DFT results

PET-OMat-S (machine-learned potential) predicts that NiPd₂PtSi₃Ge [Pm] has a compression modulus of 146 GPa. LDA predicts that HfSi₂N₄ [R3m] has a calculated band gap of 2.29 eV. SevenNet-0 (machine-learned potential) gives SnMgSiO₅ [Amm2] a VRH shear modulus G of 65.12 GPa, a VRH Young's modulus of 171.8 GPa, a maximum zone-centre phonon frequency ω_max of the modelled cell of 826.8 cm^-1, a Poisson's ratio (Voigt–Reuss–Hill average) of 0.319, a longitudinal acoustic velocity (polycrystalline average) of 7.372 km s⁻¹ and an aggregate shear-wave velocity VS of 3.801 km s⁻¹. HSE06@PBE gives a (110)-oriented slab of silica (around 12 Å in thickness) an E_vac − E_CBM of 3.90 eV. PBEsol predicts that GeSiN₂O [Cm] has a unit-cell parameter a of 5.637 angstrom, a b-axis length of 9.111 angstrom, a c of 4.994 angstrom, a crystallographic density Dx of 3.748 g/cm3, an avg. NN distance rNN of 1.712 angstrom and a β (conventional cell) of 90.50 deg. PBE+D3(BJ) predicts that a sheet of HfSnSe4 [P2/m] (2 layers) has an avg. NN distance rNN of 2.686 angstrom, a distance between the outermost atomic planes of 9.326 angstrom and an average layer spacing d_avg of 6.129 angstrom. SevenNet-l3i5 (machine-learned potential) predicts that Ga₅InAs₃Sb₃ [Cm] has a V/N of 27.5 Å³/atom. WC predicts that NiFeSi₄(112̄0) surface [R3̄m] (slab thickness = 7.6 Å) (remark: doubtful) has an electronic density of states near the Fermi level (within about 0.2 eV) of 0.684 states/eV per atom. PBE gives Au₄Cr(110) surface [I4/m] (slab thickness = 13.9 Å) a magnetic moment per atom of 0.81 μ_B/atom. PBE predicts that a neutral Tl vacancy in TlCl [Fm-3m] (32-atom cell) (remark: doubtful) has a net μ_spin per cell of 0.011 Bohr magnetons and a maximum atom-resolved spin moment of 0.001 Bohr magnetons. HSE06 predicts that a neutral Cd antisite on the Te site (next to 3 Cd and 1 Zn) in ordered Cd₀.₅Zn₀.₅Te [R3m] (cell size N_atoms = 28) has a calculated largest energy gap near the Fermi level of 1.329 eV and a calculated HOMO-LUMO gap of 0.478 eV. PBEsol predicts that tin monosulfide(110) surface [Pnma] (slab thickness = 5.6 Å) has an E_vac − E_CBM of 4.33 eV. When SnS (Pnma) is measured, the electron affinity is 3.65 eV (single crystal, 300 K, XPS and IPES). LDA gives Cu2Sb-type manganese aluminum germanide(100) surface (slab thickness = 5.8 Å) (remark: doubtful: it includes the strain energy of another functional's geometry) a surface energy per unit area of 1.90 J/m2. PET-OMat-S (machine-learned potential) gives ordered PdGe₀.₅Si₀.₅ [Pm] a VRH shear modulus G of 44.94 GPa, a VRH Young's modulus of 121.2 GPa and a maximum zone-centre phonon frequency ω_max of the modelled cell of 342.5 cm^-1. r2SCAN gives wurtzite indium phosphide(101̄0) surface (slab thickness = 7.1 Å) a calculated band gap of 1.54 eV. Measurements on InP (P63mc) find a band gap of 1.42 eV (nanostructure, 300 K, photoluminescence). PBE predicts that rock-salt ScN [Fm-3m] has a V/N of 11.5 Å³/atom. In the lab, it shows a volume of 11.46 Å³/atom (diffraction).